formula & space group & theory & average volume per atom [Å^3/atom] & experimental value \\
\hline
VNi2Si & P21/m & SevenNet-l3i5 (machine-learned potential) & 11 & - \\
cubic LiO2 & Pa-3, #205 & r²SCAN-L & 9 & LiO2 (Fm-3m): volume 8.59 Å³/atom (diffraction) \\